Computed values

NbTiSi (space group Fmmm) by PBEsol => lowest zone-centre optic mode frequency (negative when imaginary) 156.0 1/cm, electron-phonon mass enhancement parameter λ 0.363, 300 K electron mean free path 4.678 nm
A15 V3Sn (space group Pm-3n) by PET-MAD-S 1.6 (machine-learned potential) => lowest zone-centre optic mode frequency (negative when imaginary) 79.11 1/cm
CaCu$_{2}$Se$_{2}$ (space group P$\bar{3}$m1) by GW (G₀W₀@HSE06) => calculated lowest direct bandgap 1.760 eV
BaSr (space group P$\bar{3}$m1) by PBEsol => lattice parameter a 4.250 angstrom, lattice constant c 14.05 angstrom, D$_{calc}$ 3.399 g/cc, mean nearest-neighbour (NN) spacing 4.238 angstrom
Fr$_{2}$NaScBr$_{2}$Cl$_{4}$ (space group I4/mmm) by TASK (remark: doubtful) => effective mass of electrons 4.11 mₑ
CsLiSnBr$_{4}$Cl$_{2}$ (space group C2), biaxial ε$_{∥}$ = -3%, (001) plane by HSE06 (remark: without LO-TO splitting) => maximum zone-center phonon frequency (no LO-TO splitting) 302 1/cm
ZnGa2SeS3 (space group Cm) by HISS+SOC => effective mass of electrons 0.22 mₑ
GaAlSb$_{2}$ (space group Pmm2) by vdW-DF2 => reciprocal of the direction-averaged inverse hole effective mass 0.084 mₑ
Ag$_{3}$TaSe$_{2}$Te$_{2}$ (space group Cmm2) by MS2 (remark: doubtful: it includes the strain energy of another functional's geometry) => E$_{f}$ -0.28 eV/atom
LaScRhSi2 (space group I-4m2) by PBEsol => cell volume per atom 19.0 Å3/atom
MgHgS2 (space group Pmn21) by PBEsol+D3(BJ) => effective mass of electrons 0.14 mₑ
MgB2O4 (space group C2/c) by r²SCAN+rVV10 => E$_{f}$ -2.78 eV/atom
NaGeAs (space group R3m) by SCAN => cell volume per atom 23.3 Å3/atom
CuYTe$_{2}$ (space group R3m), in the CuInTe$_{2}$ lattice by GW (G₀W₀@r²SCAN) => calculated lowest direct bandgap 1.073 eV
Ti$_{3}$Cu$_{2}$Pd (space group P4/mmm) by r²SCAN => DOS near E$_{F}$ (about ±0.2 eV) 1.279 states/eV per atom, direction-averaged Drude plasma frequency 5.032 eV, intraband plasma frequency ω$_{p}$ (E ∥ ab) 5.457 eV, c-axis unscreened plasma energy 4.053 eV, direction-averaged ρλ 6.778 10⁻¹⁶ Ω m², (ρλ)_ab 5.829 10⁻¹⁶ Ω m²
MgPb$_{2}$SnTe$_{4}$ (space group P2/m) by PBEsol0 => calculated bandgap energy 1.00 eV
AlNbO$_{4}$ (space group I$\bar{4}$m2) by HSE06+BSE => lowest direct exciton binding energy 0.526 eV, energy of the lowest optically active exciton 2.646 eV, real part of the complex refractive index at 589 nm with excitonic effects 2.305
CdSnBr$_{6}$ (space group R$\bar{3}$) by optB88-vdW => E$_{f}$ -0.97 eV/atom
Ti$_{2}$NbPd (space group Fm$\bar{3}$m) by OFR2 => E$_{f}$ -0.26 eV/atom
Sr$_{2}$AlVO$_{6}$ (space group Fm$\bar{3}$m) by PBEsol => lowest zone-centre optic mode frequency (negative when imaginary) 106.5 1/cm, mean high-frequency relative permittivity 6.244, long-wavelength index of refraction (isotropic average) 2.499, Δn (n$_{e}$ − n$_{o}$) 0.000
Mg$_{5}$Se$_{4}$Te (space group R3m) by AM05 => reciprocal of the direction-averaged inverse hole effective mass 0.502 mₑ
NbPS (space group Immm) by HISS => cell volume per atom 15.9 Å3/atom; vs lab value: volume = 16.08 Å³/atom (diffraction)
Rb$_{2}$K$_{3}$AgO$_{2}$Te (space group Pmm2), biaxial ε$_{∥}$ = +3%, (100) plane by PBEsol => E$_{strain}$ 8.244 meV atom⁻¹, mean in-plane normal stress in the tension-positive convention 1.329 GPa
CdSiPBi (space group I2$_{1}$2$_{1}$2$_{1}$) by PBEsol (remark: without LO-TO splitting) => maximum zone-center phonon frequency (no LO-TO splitting) 413 1/cm